1. MgLa2Al(110) surface in P4/mmm, 5.3 Å thick film: r²SCAN+D3(BJ)-ATM WF 3.23 eV
2. Sr2IrAuC in P4/mmm: HSE06 mean density of states in a window of roughly ±0.4 eV centred on EF 0.293 states/eV per atom
3. copper germanium sulfide (Cu2GeS3) in Imm2: HSE06 (remark: doubtful) calculated direct band gap 0.646 eV; vs experiment: Cu2GeS3 (Cc): band gap = 1.59 eV (exciton photoluminescence)
4. CaHCl2 in P-1, substitutional selenium impurity at the chlorine site (Se_Cl) (site 1 of 2), 1/20 substitution: HSE06 cell parameter a 4.154 Å, b lattice parameter 7.200 Å, cell parameter along the c axis 9.651 Å, average of the 3 shortest interatomic distances from the doping site 2.920 Å, relative change in volume per atom 5.255 %
5. Ni3Si4(001) surface in C2/m, 17.9 Å thick film: r²SCAN+rVV10 surface energy γ 1.91 J/m²
6. Ag2TlAsS4 in I222, (001) surface, 12.1 Å film: rSCAN calculated electronic band gap 1.29 eV
7. La3Pd4Zn4 in C2/m, substitutional platinum impurity at the palladium site (Pt_Pd) (next to 3 La and 6 Zn), 1/12 substitution: r2SCAN cell parameter a 8.542 Å, b lattice parameter 14.42 Å, cell parameter along the c axis 4.197 Å, average of the 9 shortest interatomic distances from the doping site 2.803 Å, relative change in volume per atom 0.009 %
8. FeB-type YCu in Pnma: HSEsol mean density of states in a window of roughly ±0.4 eV centred on EF 0.570 states/eV per atom
9. indium antimonide (InSb) in P4_2/mnm: r2SCAN (remark: doubtful: the gap is so narrow that the bands may be crossed or inverted) calculated electronic band gap 0.10 eV; vs experiment: InSb (sphalerite, F-43m): band gap = 0.18 eV (at Γ)
10. Ti5Sn2 in C2/m, substitutional vanadium impurity at the titanium site (site 1 of 3), 1/20 substitution: r²SCAN+D3(BJ) mean density of states in a window of roughly ±0.4 eV centred on EF 0.804 states/eV per atom, spin polarization near the Fermi level 2.87 %, total magnetic moment per cell 1.21 μB, largest local spin magnetic moment μ_spin 2.176 μB
11. Ca3InN3 in Cmcm, neutral nitrogen self-interstitial (N_i), 28 atoms per supercell: WC (remark: doubtful: the result may have an error that comes from the set-up or the analysis) largest local spin magnetic moment μ_spin 0.039 μB
12. germanium-III, substitutional zinc impurity (Zn_Ge) (site 1 of 2), 1/48 substitution: HSE06 substitutional energy 1.48 eV
13. InGa5N5Sb in P3m1, neutral interstitial fluorine atom (F_i), 36-atom supercell, elemental reference states: PBEsol formation enthalpy -3.64 eV
14. Cd2Zn3SSe4 in R3m: HSE12s calculated widest DOS gap near the Fermi level EF 1.993 eV, calculated E_gap (HOMO-LUMO) 1.993 eV
15. La3CrAlS7 in P6_3, neutral sulfur self-interstitial (S_i), 24 atoms per supercell: r²SCANh total magnetic moment per cell 8 μB, largest local spin magnetic moment μ_spin 3.528 μB
16. IST (In3SbTe2) in Immm, (100) surface plane, 6.5 Å thick film: SCAN+rVV10 mean density of states in a window of roughly ±0.2 eV centred on EF 0.527 states/eV per atom
17. LaPd8In2 in P-1, (010) surface, 18.5 Å film: N12 calculated electronic band gap 0.00 eV
18. PtAgCu2 in R-3m, Co substituting for Pt, 25% Co: PBEsol mean density of states in a window of roughly ±0.4 eV centred on EF 0.460 states/eV per atom, spin polarization near the Fermi level -23.77 %, total magnetic moment per cell 1.604 μB, largest local spin magnetic moment μ_spin 1.686 μB
19. GaAl2PAs2 in Immm: PET-OMAD-S (machine-learned potential) average volume per atom 17.5 Å^3/atom
20. MgBe2P2 in P-3m1, (11-20) surface, 5.4 Å film: LAK (remark: doubtful: it includes the strain energy of another functional's geometry) surface energy γ 0.93 J/m²
21. La2Au2Ga in P4/mbm: LDA mean density of states in a window of roughly ±0.2 eV centred on EF 0.754 states/eV per atom
22. FePt2Ni in I-4m2, (100) surface, 9.3 Å film: MS-B86bl mean density of states in a window of roughly ±0.2 eV centred on EF 0.855 states/eV per atom, spin polarization near the Fermi level -41.85 %, largest local spin magnetic moment μ_spin 3.292 μB
23. Ta7Mo in R-3m, (11-20) surface, 11.5 Å film: r2SCAN mean density of states in a window of roughly ±0.2 eV centred on EF 1.103 states/eV per atom
24. V3Ni in Pm-3n, Sb substituting for Ni, 12.5% Sb: BLYP mean density of states in a window of roughly ±0.4 eV centred on EF 1.294 states/eV per atom